Calculated properties

Compound  Symmetry  Case  experiment  Functional  Remark  Result
phosphorus pentafluoride (PF5)  #87  -  -  r2SCAN+D3(BJ)  -  wavenumber of the lowest-lying optical phonon at the Brillouin zone centre (negative if imaginary) -402.7 cm^-1; mean clamped-ion dielectric constant 1.935; long-wavelength refractive index n∞ averaged over polarisation directions 1.391; optical anisotropy Δn (ne − no) 0.071
Mg3AsH3  Pm-3m  -  -  GLLB-SC  -  hole eff. mass (directional harmonic avg.) 0.756 mₑ
Sn3PbO4  #8  -  -  GLLB-SC  -  effective mass of electrons 0.34 mₑ
Ti3Co3Ge2Si  P-62m  -  -  r2SCAN meta-GGA  doubtful: it includes the strain energy of another functional's geometry  ΔHf -0.6 eV atom⁻¹
InCuCs2Br6  #225  at 1.5 GPa  -  DFT (PBE)  -  atomic volume 32 Å3/atom
Al3GaP2As2  #6  +1.6% uniaxial strain along [001]  -  PET-OMAD-S (machine-learned potential)  -  elastic strain energy 1.826 meV/atom; uniaxial normal stress (compression negative) 1.704 GPa
CuFe  #166  -  -  PET-OMat-S (machine-learned potential)  -  wavenumber of the lowest-lying optical phonon at the Brillouin zone centre (negative if imaginary) 119.8 cm^-1
InBPSb  #25  -  -  DFT (PBEsol)  -  atomic volume 21 Å3/atom
BaSrTi2O6  P4/mmm  -  Ba0.5Sr0.5TiO3 (alloy, Pm-3m): optical gap 3.05 eV (film, spin-coated at 5500 rpm on Si, annealed at 850 C, Tauc plot from reflectance)  DFT (PBEsol)  -  calculated band gap 1.8 eV
Ti2ZrPb3O9  #25  -  -  HSEsol  -  calculated band gap 3.3 eV
Zr2MgO5  #63  +1.5% biaxial strain in the (001) plane  -  HSE06@PBE  -  calculated min. direct gap 6.454 eV
SnGeSi6  #38  +1.6% uniaxial strain along [010], other dimensions held  -  r2SCAN meta-GGA  -  mean nearest-neighbour distance 2.408 angstrom; distance from tin to the closest atom in its first coordination shell 2.524 angstrom; largest Sn–ligand distance in the first coordination shell 2.555 angstrom
Cd3S2Se  P3m1  -  -  GW (G0W0@PBE)  -  calculated min. direct gap 1.281 eV
TiRu2Nb  #225  -  -  rSCAN  -  avg. Fermi velocity vF 3.473 10⁵ m/s
In2GaPAs2  P3m1  +2% uniaxial strain along [0001]  -  SevenNet-l3i5 (machine-learned potential)  -  elastic strain energy 2.812 meV/atom; uniaxial normal stress (compression negative) 1.699 GPa
Ga2TeSe  #57  -  -  DFT (PBE)  -  total-energy difference E − E(ordered Fmmm) -3.732 meV/atom
Ni3RuGe4  #6  +1.2% uniaxial strain along [001]  -  SevenNet-0 (machine-learned potential)  doubtful: it relaxed to a cell whose proportions differ from the given one's by over 8%  atomic volume 14 Å3/atom
Cu6SeO5  #156  at 1.5 GPa  -  r2SCAN meta-GGA  -  mean density of states in a window of roughly ±0.4 eV centred on EF 0.600 states/eV per atom
Zr3Hf2O10  #166  at 8 GPa  -  DFT (PBE)  -  ΔV/V -3.046 %
T-phase bismuth ferrite  #99  -  -  DFT (PBEsol)  not the ground state  ΔHf -1.2 eV atom⁻¹
ZnMg3S4  #187  -  -  DFT (PBEsol)  -  atomic volume 20 Å3/atom
arsenopyrite-type RuSbS  -  -  -  WC  -  hole eff. mass (directional harmonic avg.) 0.596 mₑ
SnHf3O8  #21  on the lattice of Hf3TiO8  -  LAK  -  effective mass of electrons 0.65 mₑ
Zr3Si3N8  #146  -  -  DFT (PBEsol)  -  crystal density 4.784 g/cm^3; mean nearest-neighbour distance 1.809 angstrom; unit-cell parameter a 9.185 angstrom; length of lattice vector c 6.699 angstrom; ⟨dNN⟩ (Zr site, 4-fold coordination) 2.101 angstrom
rock-salt SnTe  Fm-3m  at 3 GPa  SnTe (Fm-3m) at ambient pressure: volume 31.11 Å³/atom (diffraction)  DFT (PBEsol)  -  atomic volume 29 Å3/atom
oxygen-deficient perovskite Ca2Mn2O5  Pbam  -  -  PBE+U  -  largest single-site spin moment (m_max) 3.810 Bohr magnetons
K2NaGaAs2  Ibam  -  -  HSE06@PBE  -  calculated min. direct gap 1.410 eV
orthorhombic Cu2GeSe3  Imm2  -  Cu2GeSe3 (Cc): volume 21.48 Å³/atom (293 K, diffraction)  PBE+D3(BJ)  -  atomic volume 22 Å3/atom
NiPt3Fe2  #10  +3% shear strain between [001] and [010]  -  EAM (force field)  -  elastic strain energy 1.994 meV/atom; shearing stress 1.671 GPa
AlGaInSb3  #44  -  -  HSE06@PBE  -  calculated band gap 0.9 eV
Ge4C  #74  -  -  DFT-LDA  -  mean density of states in a window of roughly ±0.2 eV centred on EF 0.179 states/eV per atom
Sn2Si3C5  #160  -  -  MACE-MPA-0 (machine-learned potential)  -  incompressibility 100 GPa